First-principles data

Task: estimate the DFT-HSE06 result for BaSr5S2Se4 (C2/m).
Answer: theoretical band gap 3.1 eV

Task: estimate the DFT-r2SCAN result for MgTiIrGa (F-43m) (+2% uniaxial strain along [111]).
Answer: theoretical band gap 1.2 eV

Q: What does N12-SX give for Pb2AlNbO6 (Fm-3m)?
A: The theoretical band gap is 3.8 eV.

Q: What does DFT (LDA) give for Na2CdZnP2 (P-6m2)?
A: The theoretical band gap is 0.3 eV.

Task: estimate the DD-r2SCANH result for Mg2CdHgTe4 (P3m1) (-2% biaxial strain parallel to (0001)).
Answer: theoretical band gap 1.6 eV

Q: What does DFT-HSE06 give for La4Se5S (Pm)?
A: The theoretical band gap is 1.5 eV.

Q: What does r2SCAN+D3(BJ)-ATM give for SrCaOTe (P63mc)?
A: The theoretical band gap is 2.0 eV.

Task: estimate the DFT-r2SCAN result for KAsS2 (P-3m1).
Answer: theoretical band gap 1.0 eV

Q: What does HSEsol give for Ca10MgCd (I4/mmm)?
A: The theoretical band gap is 0.0 eV.

Q: What does r2SCANh give for NaCaCO3F (P-6m2)?
A: The theoretical band gap is 5.4 eV.

Q: What does DFT-HSE06 give for Ti2CS (R3m)?
A: The theoretical band gap is 0.0 eV.
Experiment gives Ti2CS (MAX phase, P63/mmc) a band gap of 0 eV (a metal, no gap).

Task: estimate the B1WC result for Mg3HgTe4 (P-43m).
Answer: theoretical band gap 2.0 eV

Task: estimate the r2SCANh result for SiSn (P63mc) (-1% biaxial strain in the (0001) plane).
Answer: theoretical band gap 1.1 eV

Q: What does DFT-PBEsol give for Cs3AgBr4 (Pm-3m)?
A: The theoretical band gap is 1.4 eV.

Task: estimate the DFT-HSE06 result for In2Al2As3Sb (Cm).
Answer: theoretical band gap 1.1 eV

Task: estimate the B1WC result for Nb2RuNiSn2 (I-42d).
Answer: theoretical band gap 0.9 eV

Task: estimate the DFT-HSE06 result for HfRu2Ge (P4/mmm).
Answer: theoretical band gap 0.0 eV

Q: What does DFT-HSE06 give for Nb7V (I4/mmm)?
A: The theoretical band gap is 0.0 eV.

Q: What does DFT-PBEsol give for B2AsP (P3m1) (1:1 superlattice)?
A: The theoretical band gap is 0.9 eV.

Q: What does DFT-HSE06 give for Sc6NiRu2Ir3 (C2/m)?
A: The theoretical band gap is 0.0 eV.

Q: What does DFT-HSE06 give for NaLi7O4 (Imm2)?
A: The theoretical band gap is 4.6 eV.

Task: estimate the HISS result for SnBr2 (C2/m) (on the lattice of SnCl2).
Answer: theoretical band gap 2.1 eV
Experimentally, unstrained SnBr2 (Pnma) has a band gap of 3.4 eV (powder, 300 K, diffuse reflectance).

Q: What does B3PW91 give for Al3PAsSb (P3m1) (+0.8% biaxial strain in the (11-20) plane)?
A: The theoretical band gap is 1.5 eV.

Task: estimate the DFT-HSE06 result for B3N2P (R32).
Answer: theoretical band gap 2.7 eV

Q: What does DFT-HSE06 give for Ta4RuCo (I422)?
A: The theoretical band gap is 0.0 eV.

Q: What does DFT-HSE06 give for Hf3NbRu2Zn2 (I4mm)?
A: The theoretical band gap is 0.0 eV.

Task: estimate the DD-PBE0 result for Hf2N2AtBr (C2/c).
Answer: theoretical band gap 3.1 eV

Task: estimate the MS-B86bl result for Pb3Sn2SeTe4 (I4mm) (under uniaxial strain of +1.2% in the [100] direction).
Answer: theoretical band gap 0.2 eV

Q: What does DFT-PBEsol give for Rb4HIBr2 (P2/m)?
A: The theoretical band gap is 3.2 eV.

Q: What does SCAN0 give for Mg3BN3 (P63/mmc) (under uniaxial strain of +3% in the [1-100] direction)?
A: The theoretical band gap is 3.2 eV.

Task: estimate the GW (G0W0 from r2SCAN) result for K2LiYI6 (R3).
Answer: theoretical band gap 5.6 eV

Task: estimate the DFT-HSE06 result for In2AlGaSe4 (P1).
Answer: theoretical band gap 0.7 eV